Simulation summary

Task: estimate the r2SCAN+rVV10//rev-vdW-DF2 result for the step with initial state cyclo[C(C(C)(CH))CHCHC(CH₂)CHCH]* and final state cyclo[C(C(C)₂)CHCHC(CH₂)CHCH]* + H* on Ru (0001) (remark: not checked against measurements).
Answer: reaction energy with each species adsorbed separately -0.15 eV

Q: What does rev-vdW-DF2 give for C-doped Janus 2H-WSSe monolayer, C on the Se sublattice, free-standing (remark: not checked against measurements)?
A: The formation energy when neutral (from graphite and solid Se) is 2.86 eV.

Q: What does r2SCAN ΔSCF on r2SCAN+rVV10 geometries give for a C atom (bonded to 3 H and C; C-C 1.52 Å; one of 2 alike) of intact adsorbed GaEt3 on Mo(110) with one threefold-site O atom per two top-layer Mo atoms (2×1 periodicity) (surface concentration Γ = 0.89 nm⁻²) (remark: its lab check passed, but had no case like this; at best metastable, as a reacted form is lower)?
A: The C 1s BE (vs. E_F, one-point calibration to experiment) is 283.79 eV.

Task: estimate the scalar-relativistic MP2 result for the V–Ir pair (neutral atoms, isolated) (lowest-energy state found, separate α and β spatial orbitals) (remark: unlike r2SCAN's).
Answer: number of unpaired electrons (n_α − n_β) at r = 0.35 Å 0.00

Q: What does rev-vdW-DF2//r2SCAN+rVV10 give for tricarbonyl(trimethylenemethane)ruthenium adsorbed on amorphous HfO2 with 6.7 OH per nm² (1.19 nm² cell) (remark: not checked against measurements; one patch of a glass that a learned potential made)?
A: The E_ads of the molecule (negative = bound) is -0.68 eV.

Experimentally, IrSi (Pnma) has a work function of 5.08 eV (photoemission in UHV).
Task: estimate the optB88-vdW//rev-vdW-DF2 result for IrSi(100) surface (space group Pnma, #62) (outer planes as cut: Ir2/Si/Si/Ir2 at depths of 0.0/1.0/1.8/2.8 Å, axes: 5.6 × 3.3 × 6.3 Å) (remark: not checked against measurements).
Answer: electron work function 5.29 eV

Task: estimate the r2SCAN+rVV10 result for one HF molecule in SiBCN (amorphous, 8 at% H, model formula Si₂₈B₂₄N₅₄C₈H₁₀) (bottleneck of one cell, d(center–nearest atom) = 2.05 Å in the unperturbed host, guest–host d_min = 2.08 Å for H···N) (remark: not checked against measurements; the glass is a bond-switching model; for the intact gas, which may also react with the glass; the gas reacts beyond the saddle).
Answer: overall permeation barrier along the optimal minimum-energy path (MEP) through the glass, referenced to the isolated gas species -0.08 eV, activation energy for diffusion, from the most stable site to the top of the easiest path through the glass 0.70 eV and zero-point energy (ZPE) correction to the energy barrier for permeation 0.05 eV

Task: estimate the DFT-r2SCAN result for a free-standing 0.61 nm thick (110) film of NiAl (space group Pm-3m) (3 atomic layers, with 8.6 Cl atoms/nm² adsorbed in an ordered layer on the top face).
Answer: density of states at the Fermi energy per conductor atom 0.406 states/(eV atom)

Task: estimate the DFT-PBEsol result for the band of the rock of CH3 bonded to Si (mixed with the antisymmetric Si-C stretch of CH3 bonded to Si; the 3rd highest in wavenumber of 3 such; 3 modes per cell) at the reacting site after the step Si-H* + SiMe3(NMe2) → Si-SiMe3* + HNMe2 on Si(111), with one H on each top Si atom (1.2 nm² cell) (remark: not checked against measurements; the product may have lower forms).
Answer: infrared band strength per cell for out-of-plane polarisation 0.0 km/mol

Task: estimate the r2SCAN ΔSCF on HSE06 geometries result for an N atom (bonded to 3 Ga at 1.86 to 1.87 Å; 5.6 Å from the defect's centre; 0.8 Å into the Al0.25Ga0.75N from the interface at the N face (000-1) of Al0.25Ga0.75N) at an N vacancy (charge -1; 1.4 Å into the amorphous Si3N4 from the interface at the N face (000-1) of Al0.25Ga0.75N) in a stack of Si3N4 on the polar faces of Al0.25Ga0.75N (remark: atoms' shifts narrowly missed their lab check; one small model of the interface; not converged with the cell's size).
Answer: ΔE_B(N 1s) relative to the same atom in the defect-free system -0.39 eV

Task: estimate the r2SCAN+rVV10 result for (diethylamino)trimethylsilane adsorbed on amorphous Si₃N₄ with surface densities of 4.3 NH₂ and 4.3 NH per nm² (lateral cell area: 1.16 nm²) (remark: one patch of a glass that a learned potential made; the slab has a lower form).
Answer: d(N_ads–H_surf), shortest 2.25 angstrom and net Bader charge on the adsorbed molecule 0.00 e

Q: What does r2SCAN ΔSCF on r2SCAN+rVV10 geometries give for a surface O atom (bonded to 2 Al, and to Si of the adsorbate; accepting an H bond from O; 0.2 Å above the adsorbate-free surface's top heavy atom) beside the adsorbed product of the step O-H* + Si(nPr)Cl3 → O-Si(nPr)Cl2* + HCl on hydroxylated α-Al₂O₃(0001) (15.3 bridging OH/nm²) (surface concentration Γ = 0.73 nm⁻²) (remark: its lab check passed, but had no case like this; the product may have lower forms)?
A: The O 1s BE (vs. E_vac of the adsorbate-free surface, one-point calibration to experiment) is 535.23 eV, the O 1s core-level shift with respect to the substrate line is 0.99 eV, the initial-state contribution to the O 1s core-level shift relative to the substrate peak is 0.85 eV and the final-state contribution to the O 1s core-level shift relative to the substrate peak is 0.14 eV.

Task: estimate the B2GP-PLYP-D3(BJ)//ωB97X-D3(BJ) result for the gas-phase dissociative ionization e⁻ + GeH2(NHMe2) → GeH2⁺ (as loosely held pieces) + HNMe2 + 2 e⁻ (remark: not checked against measurements).
Answer: thermodynamic energy threshold E_thr at 0 K 9.99 eV

Task: estimate the rev-vdW-DF2 result for beta1-NiZn (space group P4/mmm) (remark: not checked against measurements).
Answer: enthalpy of formation at 298 K (harmonic approximation) -0.260 eV/atom

Task: estimate the B3LYP-D4/C-PCM result for the first intermediate in the aqueous cleavage of the In-O bond of In(OH)2(H2O)-OIn(OH)2(H2O) (a cluster model of In2O3) by NH2OH (by its O) (3 further explicit waters, etchant at 1 mol/L, a path on which the metal first binds the new group; at this point: with the bond whole and a new group other than water on the metal).
Answer: In–O distance to the leaving group 2.228 angstrom

Q: What does DFT-r2SCAN give for an O atom (bonded to 2 In, 1 Ga and 1 Zn; to 1 In, 1 Ga and 1 Zn without the defect; 3.51 Å from the defect) at an O vacancy (charge +2; the missing O was bonded to 1 In, 1 Ga and 2 Zn; nearest metals Zn at 1.9 Å, Ga at 2.1 Å, Zn at 2.5 Å, In at 3.0 Å and Ga at 3.1 Å) in amorphous form of InGaZnO₄ (remark: not checked against measurements; a learned potential made the glass; without the cell's charged background, about 0.2 eV higher per unit of positive charge; with the core hole its sign may differ)?
A: The ΔE_B(O 1s, initial state) with respect to the pristine-film O average is -0.27 eV and the initial-state O 1s core-level binding energy shift relative to the same atom in the defect-free structure is 0.47 eV.

Task: estimate the RPBE//rev-vdW-DF2 result for Al₃Nb(001) surface (space group I4/mmm, #139) (outer planes as cut: Al2/AlNb/Al2/AlNb at depths of 0.0/2.2/4.3/6.5 Å, axes: 3.8 × 3.8 × 8.6 Å) (remark: not checked against measurements).
Answer: electron work function 4.18 eV

Q: What does LAK + defect scattering theory give for Hf on Ag's site in Ag (space group Fm-3m)?
A: The residual resistivity per atomic percent in the dilute limit is 10.2 μΩ cm per at.%.

Task: estimate the RPBE result for CdPt₂Zn (space group P4/mmm, #123) (remark: not checked against measurements).
Answer: EPC constant λ 0.161, electron–phonon transport coupling parameter λ_tr for current along a 0.169, c-axis transport electron–phonon coupling constant 0.163 and logarithmic mean phonon energy, ω_log 10.0 meV

Task: estimate the CCSD(T)//ωB97X-D3(BJ) result for the gas-phase dissociative electron attachment e⁻ + HfCl3(SMe) → HfCl3⁻ + SMe (remark: not checked against measurements).
Answer: thermodynamic energy threshold E_thr at 0 K 2.43 eV

Task: estimate the ωB97M-V/SMD//B3LYP-D4 with no outer waters result for the dication [Ce(C₂H₄NO₂)(H₂O)₇]²⁺ in water (tricapped trigonal prismatic, doublet, ligand bound by 2 carboxyl O; ligand, in any protonation state: glycinate).
Answer: IAO charge on Ce 1.48 e, intrinsic atomic orbital charge on the glycinate ligand -0.60 e, IAO group charge averaged over the water ligands 0.16 e, maximum hydrogen IAO charge 0.429 e and atomic spin population of cerium 1.01

Q: What does ωB97X-D3(BJ) give for gaseous ZnH(CF3)⁺ (doublet, cation of: hydrido(trifluoromethyl)zinc)?
A: The interatomic distance d(Zn-H) is 1.526 angstrom, the interatomic distance d(Zn-C) is 2.357 angstrom and the C-Zn-H bond angle is 179 degrees.

Task: estimate the ωB97M-V/C-PCM//B3LYP-D4 result for Si–F bond rupture in liquid water by H2O attack on SiH(SiH₃)₂–F (a model cluster for halogen-etched Si) (pure water, 3 explicit water molecules added, via the associative pathway) (remark: this method missed its lab check).
Answer: Gibbs free energy of activation ΔG‡ at 25 °C for the greatest climb from the reactants or any previously reached minimum 78.9 kJ/mol and log10(k_Eyring/s⁻¹) per bond at 25 °C in pure water -1.0

Q: What does scalar-relativistic CCSD(T) give for an isolated pair of neutral S and Nb atoms (lowest electronic state found, spin-unrestricted) (remark: unlike r2SCAN's)?
A: The number of unpaired electrons (n_α − n_β) at r = 0.3 Å is 1, the number of unpaired electrons (n_α − n_β) at r = 0.35 Å is 1 and the number of unpaired electrons (n_α − n_β) at r = 1.2 Å is 3.